DFT-PBEsol run on YScAg4 (No. 123) finished: cell volume per atom = 19.2 Å³ per atom
PET-OMAD-S (machine-learned potential) run on ZrTiSi4 (Pmma) finished: cell volume per atom = 15.1 Å³ per atom
DFT-PBEsol run on BaAu2Sn2 (No. 129) finished: cell volume per atom = 25.6 Å³ per atom [expt.: volume = 25.76 Å³/atom (273 K, diffraction)]
hybrid DFT (HSE06) run on Cs4CrSe4 (No. 121) finished: cell volume per atom = 41.7 Å³ per atom
EAM (force field) run on Fe2CoNi (No. 160) finished: cell volume per atom = 11.3 Å³ per atom
DFT-PBEsol run on Sr2Pd3ZnAlGa3 (No. 8) finished: cell volume per atom = 19.6 Å³ per atom
SevenNet-0 (machine-learned potential) run on MgCr5Te6Se2 (R3m) finished: cell volume per atom = 26.0 Å³ per atom
hybrid DFT (HSE06) run on NbVMoSi2 (No. 65) finished: cell volume per atom = 14.2 Å³ per atom